Simulation summary

orthorhombic CeFeO₃
functional: r²SCAN+U
volume: 12 Å3/atom

TaSbO₄F₂ (No. 164)
functional: DFT-r2SCAN
volume: 15 Å3/atom

Cs2Sr2TiTa2O10 (Fmm2)
functional: DFT-r2SCAN
volume: 15 Å3/atom

Cu18In9Ga8CmO36 (P-3m1)
functional: DFT-r2SCAN
volume: 13 Å3/atom

HgMnTeO6 (Pna21)
functional: DFT-r2SCAN
volume: 11 Å3/atom

Cs5B2C4 (C2221)
functional: r²SCAN+rVV10
volume: 46 Å3/atom

Zn3Be4O7 (P21)
functional: DFT-r2SCAN
volume: 9 Å3/atom

ScHfFe₄ (No. 216)
functional: DFT-r2SCAN
volume: 14 Å3/atom

Tl₂SrO₂ (No. 166)
functional: DFT-HSE06
volume: 24 Å3/atom

ZrSnO₃ (No. 148)
functional: DFT-r2SCAN
volume: 18 Å3/atom

V₆Mo₅Ru (No. 71)
functional: DFT-r2SCAN
volume: 14 Å3/atom

γ-MgAgSb
functional: r²SCAN+rVV10
volume: 23 Å3/atom
experimental value: MgAgSb (I-4c2): volume 22.27 Å³/atom (diffraction)

NaU2N3 (P63/mmc)
functional: DFT-r2SCAN
volume: 15 Å3/atom

Ba3NTe (Cmcm)
functional: DFT-r2SCAN
volume: 36 Å3/atom

Sc₂AsS (No. 194)
functional: DFT-PBEsol
volume: 19 Å3/atom

Zn₂Al₃Sb₃Te₂ (No. 5)
functional: r²SCAN+rVV10
volume: 29 Å3/atom

Ag₃Si₃AsH₃I₃ (No. 2)
functional: DFT-r2SCAN
volume: 26 Å3/atom

Ba₂Gd₂W₆Si₆C₃I (No. 123)
functional: DFT-r2SCAN
volume: 19 Å3/atom

Nd₂IrAg (No. 11)
functional: DFT-r2SCAN
volume: 25 Å3/atom

CuBeGaSe₃ (No. 4)
functional: r²SCAN+rVV10
volume: 20 Å3/atom

Mn₄FeB₅ (No. 62)
functional: DFT-r2SCAN
volume: 8 Å3/atom

KNaLa₁₆Ge₈Te₉ (No. 156)
functional: DFT-r2SCAN
volume: 33 Å3/atom

MgAl₂O₄ (No. 35)
functional: DFT-HSE06
volume: 9 Å3/atom
experimental value: MgAl2O4 (Fd-3m): volume 9.42 Å³/atom (diffraction)

Sc6Pd7Al16 (Fm-3m)
functional: DFT-r2SCAN
volume: 17 Å3/atom

AcPtSn (P-62m)
functional: DFT-r2SCAN
volume: 26 Å3/atom

Ca₇La₁₆BeSn₈O₄₈ (No. 1)
functional: DFT-HSE06
volume: 14 Å3/atom

A15 Mo3Ge (Pm-3n)
functional: DFT-r2SCAN
volume: 15 Å3/atom

Cu₃P (No. 221)
functional: DFT-HSE06
volume: 21 Å3/atom
experimental value: Cu3P (P63cm): volume 12.61 Å³/atom (diffraction)

Sc₂Zr₇O₂N₈ (No. 166)
functional: DFT-r2SCAN
volume: 12 Å3/atom

W4Ga (Fmmm)
functional: DFT-r2SCAN
volume: 16 Å3/atom

Cu₂CoSiO₄ (No. 31)
functional: r²SCAN+U
volume: 11 Å3/atom

YNbN₂ (No. 194)
functional: HSEsol
volume: 12 Å3/atom